Computed values

LuAgSeTe (R3m) was studied in PET-OMat-S+D3(BJ) (machine-learned potential), where its average volume per atom equals 24.8 Å³ per atom.
YScBN3 (C2/m) was studied in r2SCAN meta-GGA, where its average volume per atom equals 11.0 Å³ per atom.
IrNiSi4 (R-3m) was studied in PET-OMat-S (machine-learned potential), where its average volume per atom equals 14.5 Å³ per atom.
RuCo4Si10 (C2/m) (at 2 GPa) was studied in DFT (PBE), where its average volume per atom equals 13.0 Å³ per atom.
SnReS2Se2 (P3m1) (-2% biaxial strain in the (0001) plane) was studied in PBE+D3(BJ), where its average volume per atom equals 20.3 Å³ per atom.
cubic Ag2O (Pn-3m) was studied in vdW-DF-C09, where its average volume per atom equals 17.7 Å³ per atom. Experimentally, it has a volume of 17.50 Å³/atom (diffraction).
Within MACE-MPA-0+D3(BJ) (machine-learned potential), ordered WS1.5Se0.5 (P-6m2) (P-6m2 order with 20% unlike pairs) is found to have an average volume per atom of 18.5 Å³ per atom.
Ru11Pt (Pmm2) (+0.75% uniaxial strain along [100]) was studied in r2SCAN meta-GGA, where its average volume per atom equals 13.7 Å³ per atom.
Within SevenNet-0+D3(BJ) (machine-learned potential), antiperovskite Ti3InN is found to have an average volume per atom of 14.3 Å³ per atom.
K4SnP2 (R-3m) was studied in PET-OMat-S (machine-learned potential), where its average volume per atom equals 38.1 Å³ per atom.
AlAs was studied in LAK, where its average volume per atom equals 23.5 Å³ per atom. Experimentally, it has a volume of 22.67 Å³/atom (diffraction).
YInH6O6 (P-6) was studied in LAK, where its average volume per atom equals 8.6 Å³ per atom.
Sr2CuCl4I2 (I4/mmm) was studied in rVV10, where its average volume per atom equals 32.2 Å³ per atom.
MnFe2Ni9 (P-3m1) (+1.5% biaxial strain in the (0001) plane) was studied in PET-OMat-S (machine-learned potential), where its average volume per atom equals 11.4 Å³ per atom.
Within PET-OMAD-S (machine-learned potential), Ge2SiN4 (Cc) (-1.5% biaxial strain in the (001) plane) is found to have an average volume per atom of 10.5 Å³ per atom.
BaAl2SnO6 (P4/mmm) (at 12 GPa) was studied in PET-OMAD-S (machine-learned potential), where its average volume per atom equals 10.1 Å³ per atom.
Within DFT (PBEsol), C15 CaPd2 (Fd-3m) is found to have an average volume per atom of 18.3 Å³ per atom.
ordered Ta1.5Nb1.5Sn (Pmm2) (-1% uniaxial strain along [100]) was studied in DFT (PBEsol), where its average volume per atom equals 18.1 Å³ per atom.
cubic Sb2Pb2O7 (-2% uniaxial strain along [110]) was studied in DFT (PBE), where its average volume per atom equals 14.4 Å³ per atom. Experimentally, unstrained Sb2Pb2O7 (Fd-3m) has a volume of 12.78 Å³/atom (diffraction).
Within MACE-MPA-0 (machine-learned potential), RuNi6Al (P4/mmm) is found to have an average volume per atom of 11.5 Å³ per atom.
OsBC (P6_3mc) was studied in DFT-LDA, where its average volume per atom equals 8.5 Å³ per atom.
CaCO3 (Pnma) (+2% uniaxial strain along [001]) was studied in PET-MAD-S 1.6 (machine-learned potential), where its average volume per atom equals 12.5 Å³ per atom. Experiment gives unstrained CaCO3 (Pnma) a volume of 12.53 Å³/atom (diffraction).
In2NAs (R3m) was studied in DFT (PBE), where its average volume per atom equals 22.3 Å³ per atom.
Within MACE-MPA-0 (machine-learned potential), Ta2NbCN2 (Pm) (+1.5% uniaxial strain along [010]) is found to have an average volume per atom of 11.7 Å³ per atom.
ordered Hf0.5Ti0.5S2 (Cmmm) (+1.5% biaxial strain in the (001) plane) was studied in DFT (PBE), where its average volume per atom equals 21.8 Å³ per atom.
Within r²SCAN+D3(BJ)-ATM, ordered ZnS0.375Se0.375Te0.25 (P3m1) is found to have an average volume per atom of 22.6 Å³ per atom.
Within r2SCAN meta-GGA, Zr (Ibam) is found to have an average volume per atom of 23.5 Å³ per atom. Experiment gives Zr (Im-3m) a volume of 23.72 Å³/atom (diffraction).
Within DFT (PBEsol), ScAlO3 (P6_3/mmc) is found to have an average volume per atom of 10.3 Å³ per atom. Measurements on ScAlO3 (Pnma) find a volume of 9.30 Å³/atom (283 K, diffraction).
W2CoCu (P4/mmm) was studied in r2SCAN meta-GGA, where its average volume per atom equals 13.4 Å³ per atom.
Sb2RuFeO6 (R3) was studied in PET-OMat-S (machine-learned potential), where its average volume per atom equals 13.3 Å³ per atom.
Within rigid-ion Morse (force field), ordered Ge0.5Sn0.5O2 (Pmmm) is found to have an average volume per atom of 10.7 Å³ per atom.
Within DFT (PBEsol), LiBiO3 (R-3c) is found to have an average volume per atom of 12.0 Å³ per atom.